{"formula": "mu-Nb6Co7", "sg": "R-3m", "xc": "GGA-PBEsol", "unit cell dimension a [angstrom]": 4.808, "c-axis lattice parameter [angstrom]": 25.68, "density [g/cm^3]": 9.399, "mean nearest-neighbor separation [angstrom]": 2.502, "shortest Nb–neighbor distance in the first coordination shell [angstrom]": 2.613, "d_max from Nb to its first coordination shell [angstrom]": 3.083}
{"formula": "1T-titanium(IV) telluride", "measured": "a = 3.777, c = 6.498 Å (diffraction structure refinement), density = 6.24 g/cm³", "xc": "r2SCAN+D3(BJ)", "unit cell dimension a [angstrom]": 3.776, "c-axis lattice parameter [angstrom]": 6.558, "density [g/cm^3]": 6.213, "mean nearest-neighbor separation [angstrom]": 2.761, "shortest Te–neighbor distance in the first coordination shell [angstrom]": 2.761, "d_max from Te to its first coordination shell [angstrom]": 2.761}
{"formula": "silver iron oxide (AgFeO2)", "sg": "P63/mmc, no. 194", "case": "parallel (FM) spin order", "measured": "AgFeO2 (P63/mmc): a = 3.039, c = 12.395 Å; AgFeO2 (delafossite, R-3m): density = 6.39 g/cm³ (single crystal, Berman balance in toluene)", "xc": "GGA-PBEsol", "unit cell dimension a [angstrom]": 2.820, "c-axis lattice parameter [angstrom]": 12.55, "density [g/cm^3]": 7.519, "mean nearest-neighbor separation [angstrom]": 1.967}
{"formula": "C8H4N2S2", "sg": "P21/c, no. 14", "case": "at p = 3 GPa", "xc": "HSE06+D3", "unit cell dimension a [angstrom]": 3.629, "lattice constant b [angstrom]": 15.84, "c-axis lattice parameter [angstrom]": 6.621, "density [g/cm^3]": 1.949, "mean nearest-neighbor separation [angstrom]": 1.260, "shortest H–neighbor distance in the first coordination shell [angstrom]": 1.079}
{"formula": "In3Ga2P2As3", "sg": "Imm2", "xc": "HSE06 hybrid DFT", "unit cell dimension a [angstrom]": 4.129, "lattice constant b [angstrom]": 4.138, "c-axis lattice parameter [angstrom]": 29.40, "density [g/cm^3]": 5.095, "mean nearest-neighbor separation [angstrom]": 2.513, "shortest P–neighbor distance in the first coordination shell [angstrom]": 2.430}
{"formula": "cubic aluminium arsenide", "measured": "a = 5.662 Å (sphalerite, 298 K), density = 3.73 g/cm³ (300 K)", "xc": "r2SCAN meta-GGA", "unit cell dimension a [angstrom]": 5.678, "density [g/cm^3]": 3.698, "mean nearest-neighbor separation [angstrom]": 2.459}
{"formula": "Co2PtNi2Al5", "sg": "Amm2, no. 38", "xc": "GGA-PBEsol", "unit cell dimension a [angstrom]": 2.916, "lattice constant b [angstrom]": 4.083, "c-axis lattice parameter [angstrom]": 20.38, "density [g/cm^3]": 7.736, "mean nearest-neighbor separation [angstrom]": 2.467}
{"formula": "Mg4Pb4Te3SSe4", "sg": "P1, no. 1", "xc": "r2SCAN meta-GGA", "unit cell dimension a [angstrom]": 7.446, "lattice constant b [angstrom]": 8.359, "c-axis lattice parameter [angstrom]": 8.373, "density [g/cm^3]": 6.440, "mean nearest-neighbor separation [angstrom]": 2.837}
{"formula": "Cr6FeCoB4", "sg": "Amm2, no. 38", "case": "(001) biaxial strain, ε = +1.6%", "xc": "r2SCAN meta-GGA", "unit cell dimension a [angstrom]": 4.248, "lattice constant b [angstrom]": 7.217, "c-axis lattice parameter [angstrom]": 7.162, "density [g/cm^3]": 7.109, "mean nearest-neighbor separation [angstrom]": 2.149, "shortest B–neighbor distance in the first coordination shell [angstrom]": 2.089}
{"formula": "C6H3Cl3", "sg": "C2/c, no. 15", "xc": "HSE06+D3", "unit cell dimension a [angstrom]": 9.555, "lattice constant b [angstrom]": 11.32, "c-axis lattice parameter [angstrom]": 7.227, "density [g/cm^3]": 1.648, "mean nearest-neighbor separation [angstrom]": 1.315, "angle β between the conventional lattice vectors a and c [deg]": 110.7}
{"formula": "HfTiNbSn", "sg": "P4mm, no. 99", "case": "(001) biaxial strain, ε = -1.6%", "xc": "r2SCAN meta-GGA", "unit cell dimension a [angstrom]": 3.458, "c-axis lattice parameter [angstrom]": 6.417, "density [g/cm^3]": 9.475, "mean nearest-neighbor separation [angstrom]": 2.877, "shortest Sn–neighbor distance in the first coordination shell [angstrom]": 2.924, "d_max from Sn to its first coordination shell [angstrom]": 3.458}
{"formula": "Pd7Pb", "sg": "Fm-3m, no. 225", "case": "at p = 2 GPa", "xc": "r2SCAN meta-GGA", "unit cell dimension a [angstrom]": 7.944, "density [g/cm^3]": 12.62, "mean nearest-neighbor separation [angstrom]": 2.809, "shortest Pb–neighbor distance in the first coordination shell [angstrom]": 2.809, "d_max from Pb to its first coordination shell [angstrom]": 2.809, "dilatation ΔV/V [%]": -1.174}
{"formula": "CdHgSeTe", "sg": "P3m1, no. 156", "xc": "r2SCAN meta-GGA", "unit cell dimension a [angstrom]": 4.509, "c-axis lattice parameter [angstrom]": 22.01, "density [g/cm^3]": 6.679, "mean nearest-neighbor separation [angstrom]": 2.732}
{"formula": "Hf2Ni3CuGa2", "sg": "P3m1, no. 156", "xc": "r2SCAN meta-GGA", "unit cell dimension a [angstrom]": 4.070, "c-axis lattice parameter [angstrom]": 7.957, "density [g/cm^3]": 10.71, "mean nearest-neighbor separation [angstrom]": 2.489, "shortest Ni–neighbor distance in the first coordination shell [angstrom]": 2.406, "d_max from Ni to its first coordination shell [angstrom]": 2.730}
{"formula": "CaAuBi", "sg": "P63/mmc, no. 194", "case": "at p = 2 GPa", "xc": "r2SCAN meta-GGA", "unit cell dimension a [angstrom]": 4.756, "c-axis lattice parameter [angstrom]": 8.026, "density [g/cm^3]": 9.419, "mean nearest-neighbor separation [angstrom]": 2.964, "shortest Ca–neighbor distance in the first coordination shell [angstrom]": 3.401, "d_max from Ca to its first coordination shell [angstrom]": 3.401}
{"formula": "MgCoGe", "sg": "P4/nmm, no. 129", "measured": "a = 3.896, c = 6.193 Å (X-ray diffraction)", "xc": "GGA-PBEsol", "unit cell dimension a [angstrom]": 3.844, "c-axis lattice parameter [angstrom]": 6.114, "density [g/cm^3]": 5.730, "mean nearest-neighbor separation [angstrom]": 2.488}
{"formula": "In5N2P2Sb", "sg": "R3m, no. 160", "case": "at p = 4 GPa", "xc": "r2SCAN meta-GGA", "unit cell dimension a [angstrom]": 3.896, "c-axis lattice parameter [angstrom]": 49.87, "density [g/cm^3]": 5.971, "mean nearest-neighbor separation [angstrom]": 2.327, "shortest In–neighbor distance in the first coordination shell [angstrom]": 2.121, "d_max from In to its first coordination shell [angstrom]": 2.509}
{"formula": "Sc6MgZnO2", "sg": "Fm-3m, no. 225", "xc": "r2SCAN meta-GGA", "unit cell dimension a [angstrom]": 8.825, "density [g/cm^3]": 3.783, "mean nearest-neighbor separation [angstrom]": 2.389, "shortest Zn–neighbor distance in the first coordination shell [angstrom]": 3.120, "d_max from Zn to its first coordination shell [angstrom]": 3.120}
{"formula": "La8Pd2Se2S3O", "sg": "C2/m, no. 12", "case": "at p = 1.5 GPa", "xc": "r2SCAN meta-GGA", "unit cell dimension a [angstrom]": 14.46, "lattice constant b [angstrom]": 8.166, "c-axis lattice parameter [angstrom]": 8.355, "density [g/cm^3]": 6.510, "mean nearest-neighbor separation [angstrom]": 2.852, "shortest Se–neighbor distance in the first coordination shell [angstrom]": 2.984}
{"formula": "SbInPAs", "sg": "R3m, no. 160", "xc": "r2SCAN+rVV10", "unit cell dimension a [angstrom]": 4.074, "c-axis lattice parameter [angstrom]": 25.32, "density [g/cm^3]": 4.689, "mean nearest-neighbor separation [angstrom]": 2.606, "shortest In–neighbor distance in the first coordination shell [angstrom]": 2.471, "d_max from In to its first coordination shell [angstrom]": 2.822}
{"formula": "HfZr5C3N3", "sg": "Cm, no. 8", "case": "(001) biaxial strain, ε = -3.6%", "xc": "r2SCAN meta-GGA", "unit cell dimension a [angstrom]": 11.96, "lattice constant b [angstrom]": 3.112, "c-axis lattice parameter [angstrom]": 8.046, "density [g/cm^3]": 8.286, "mean nearest-neighbor separation [angstrom]": 2.231, "shortest C–neighbor distance in the first coordination shell [angstrom]": 2.216}
{"formula": "Al5Ga2P6As", "sg": "R3m, no. 160", "case": "at p = 3 GPa", "xc": "HSE06 hybrid DFT", "unit cell dimension a [angstrom]": 3.845, "c-axis lattice parameter [angstrom]": 65.92, "density [g/cm^3]": 3.158, "mean nearest-neighbor separation [angstrom]": 2.347, "shortest As–neighbor distance in the first coordination shell [angstrom]": 2.385, "d_max from As to its first coordination shell [angstrom]": 2.423}
{"formula": "TaW4Cr4", "sg": "I4/mmm, no. 139", "xc": "r2SCAN meta-GGA", "unit cell dimension a [angstrom]": 9.151, "c-axis lattice parameter [angstrom]": 3.054, "density [g/cm^3]": 14.60, "mean nearest-neighbor separation [angstrom]": 2.599, "shortest Cr–neighbor distance in the first coordination shell [angstrom]": 2.567, "d_max from Cr to its first coordination shell [angstrom]": 3.116}
{"formula": "Sc3Ga2Al3P8", "sg": "Cmm2, no. 35", "xc": "r2SCAN meta-GGA", "unit cell dimension a [angstrom]": 7.915, "lattice constant b [angstrom]": 7.919, "c-axis lattice parameter [angstrom]": 11.48, "density [g/cm^3]": 2.784, "mean nearest-neighbor separation [angstrom]": 2.412, "shortest Al–neighbor distance in the first coordination shell [angstrom]": 2.375}